crystal	space group	system	method	remark	result	expt.
TiAlGa2O6	R3, no. 146	-	WC	-	density of states within about 0.4 eV of the Fermi level 0.340 states/eV per atom; spin polarisation near the Fermi level 94.36 %; largest spin moment on one atom 0.735 μB	-
GaAl2P2As (010)	Imm2, no. 44	thickness t = 5.9 Å	PBE	-	mean distance to the nearest neighbour 2.380 Å; distance between the film's outermost nuclei 4.350 Å; shortest distance between two atoms 2.346 Å	-
ScPO4 (100)	I-4, no. 82	thickness t = 8.6 Å	PBE0	-	ionization potential 8.29 eV	-
Sn3Se2Te (100)	Immm, no. 71	thickness t = 4.4 Å	PBEsol	-	theoretical smallest direct gap 0.923 eV	-
Zn2GaAl3O8	P1, no. 1	neutral antisite aluminum on the zinc sublattice (Al_Zn) (site 2 of 2), 28-atom cell, chemical potentials of the pure elements	PET-OMat-S (machine-learned potential)	-	formation energy -2.17 eV	-
GaBP2 (100)	P-4m2, no. 115	thickness t = 8.8 Å	PBE	-	mean distance to the nearest neighbour 2.113 Å; distance between the film's outermost nuclei 7.968 Å; shortest distance between two atoms 1.897 Å	-
Pb3S2Se	C2/m	(100) surface, 12.9 Å film	PBE	-	electron affinity 3.57 eV	-
In2TeP	R-3m, no. 166	-	PBE	-	density of states within about 0.4 eV of the Fermi level 0.254 states/eV per atom	-
rock salt NaBr	Fm-3m, no. 225	-	PBEsol+D3(BJ)	-	volume 24.5 Å³ per atom	volume = 26.65 Å³/atom (305 K, diffraction)
GeSi2N4	P21/m, no. 11	carbon substituting for nitrogen (C_N) (site 1 of 4), 6.25% C-doped	HSE06	-	theoretical gap between filled and empty levels 2.054 eV; net spin moment of the cell 1 μB; largest spin moment on one atom 0.397 μB	-
W4SSe7	Cm, no. 8	2D sheet, 2 monolayers	rev-vdW-DF2	doubtful	ionization potential 5.08 eV	-
InGa3Se2S2	Pm	-	HSE06@PBE	-	theoretical band gap 1.71 eV	-
SrPbF4 (11-20)	R-3m, no. 166	thickness t = 8.3 Å	HSE06@PBE	-	electron affinity 1.07 eV	-
Hf2Sn2S3Se5	Pm, no. 6	chlorine substituting for selenium (Cl_Se) (site 2 of 5), 1 in every 10 substituted	PBE	doubtful	net spin moment of the cell 0.445 μB; largest spin moment on one atom 0.140 μB	-
RuNiGe2	Pmn21, no. 31	-	PBEsol	without LO-TO splitting	highest zone-center phonon frequency 313 cm⁻¹	-
ZrNbCN	P4/mmm	under +3.6% of biaxial strain in the (001) plane (on the ordered crystal's own axes)	PBEsol	-	density of states within about 0.4 eV of the Fermi level 0.377 states/eV per atom	-
Ti2Cu (100)	I4/mmm, no. 139	thickness t = 7.2 Å	vdW-DF-C09	doubtful: it includes the strain energy of another functional's geometry	surface energy 2.73 J/m²	-
In3P2As	Imm2	-	LDA	-	formation energy -0.21 eV per atom	-
SnGeSSe (11-20)	R3m, no. 160	thickness t = 8.0 Å	PBE	doubtful: it includes the strain energy of another functional's geometry	surface energy 0.29 J/m²	-
InGaSe2	P3m1	sheet, 1 layer	PBE0@PBE	doubtful	electron affinity 3.82 eV	-
GeSi4C (11-20)	P3m1, no. 156	thickness t = 5.4 Å	PBE	-	theoretical band gap 0.00 eV	-
LiNbO2	P63/mmc	neutral Nb vacancy, 32-atom cell, from the pure elements	MACE-MPA-0 (machine-learned potential)	-	formation energy 1.79 eV	-
O'3-NaNiO2	C2/m, no. 12	neutral antisite nickel on the sodium sublattice (Ni_Na), 36-atom cell, chemical potentials of the pure elements	PBEsol	doubtful	formation energy 2.06 eV	-
NaLiNb2O6	R3, no. 146	-	PBEsol	-	lattice constant a 5.335 Å; lattice constant c 13.80 Å	-
Ni2Cl3Br	C2/m, no. 12	-	rev-vdW-DF2	-	formation energy -0.72 eV per atom	-
WVO4 (010)	Cmmm, no. 65	thickness t = 10.1 Å	PBE	-	density of states within about 0.2 eV of the Fermi level 0.555 states/eV per atom	-
AlIn3As4	P-43m, no. 215	-	PET-MAD-S 1.6 (machine-learned potential)	-	transverse speed of sound in a polycrystal 2.336 km/s; elastic Debye temperature 259.0 K	-
VWSi4 (100)	C2/m, no. 12	thickness t = 7.9 Å	PBE	-	work function 4.29 eV	-
BiSbI6	R3, no. 146	2D sheet, 2 monolayers	PBE+D3	-	mean electron effective mass 0.35 electron masses	-
Cs2MnTe2	C2/c, no. 15	iron substituting for manganese (Fe_Mn), 1 in every 6 substituted	r2SCAN	-	lattice constant a 10.73 Å; lattice constant b 15.40 Å; lattice constant c 7.152 Å; mean distance from the doped site to its 4 nearest neighbours 2.710 Å; change in volume per atom -0.430 %	-
linnaeite (Co3S4)	-	selenium substituting for sulfur (Se_S), 12.5% Se-doped	WC	-	density of states within about 0.4 eV of the Fermi level 0.619 states/eV per atom	-
Pb3BrI5	P3m1, no. 156	tellurium substituting for iodine (Te_I) (site 1 of 5), 1 in every 20 substituted	revTPSS	doubtful: it includes the strain energy of another functional's geometry	substitution energy 1.86 eV	-